When PtCoO2 in R-3m (+1.5% biaxial strain in the (11-20) plane) is calculated with PET-OMAD-S (machine-learned potential), the volume is 10.2 Å³ per atom.
When CdZnSn2O6 in R3 (+2.4% shear strain between [0001] and [11-20]) is calculated with DFT-PBE, the mean distance to the nearest neighbour is 2.084 Å, the shortest distance from Cd to its first shell of neighbours is 2.221 Å and the longest distance from Cd to its first shell of neighbours is 2.561 Å.
We ran HSEsol on NbPb₂ScO₆ in Amm2 (-1% equibiaxial strain in (001)) and found that its computed band gap is 3.79 eV. In experiments on unstrained NbPb2ScO6 (alloy, Pm-3m), the band gap is 3.2 eV (optical absorption edge).
When NaCl-type GdP is calculated with SevenNet-0 (machine-learned potential), the volume is 23.5 Å³ per atom.
We ran DFT-PBE on Co₄GeSi in P6̄m2 and found that its formation energy is -0.21 eV per atom.
When BiSbTe3 in R3m (+2.25% uniaxial strain along [1-100]) is calculated with r²SCAN+rVV10 (remark: doubtful: the gap is so narrow that the bands may be crossed or inverted), the computed smallest direct gap is 0.087 eV.
We ran DFT (LDA) on MgCdZn2O4 in P3m1 (-1.5% biaxial strain in the (0001) plane) (remark: doubtful: the gap is so narrow that the bands may be inverted) and found that its hole mass (harmonic mean over directions) is 0.358 m_e.
We ran DFT-PBE on NbTaLi₂S₆ in R3 (-2% equibiaxial strain in (0001)) and found that its volume is 19.0 Å³ per atom.
We ran HSE06@PBE on Pb2HfZrO6 in R3m (at 1.5 GPa) and found that its computed band gap is 4.07 eV.
We ran SevenNet-l3i5 (machine-learned potential) on MgSiO₃ in Cm (remark: doubtful: it relaxed to a cell whose proportions differ from the given one's by over 8%) and found that its formation energy is -2.47 eV per atom. Experiment gives MgSiO3 (phase not stated) a formation enthalpy of -1548 kJ/mol (298 K).
We ran WC on B2 AgMg in Pm3̄m and found that its density of states within about 0.2 eV of the Fermi level is 0.277 states/eV per atom and its mean Fermi velocity is 13.23 10⁵ m/s.
We ran DFT-PBEsol on olivine CdLiPO₄ (-0.75% [100] uniaxial strain) and found that its lattice constant a is 10.68 Å, its lattice constant b is 6.306 Å, its lattice constant c is 4.800 Å, its density is 4.403 g/cm³, its mean distance to the nearest neighbour is 1.727 Å and its shortest distance from O to its first shell of neighbours is 1.534 Å.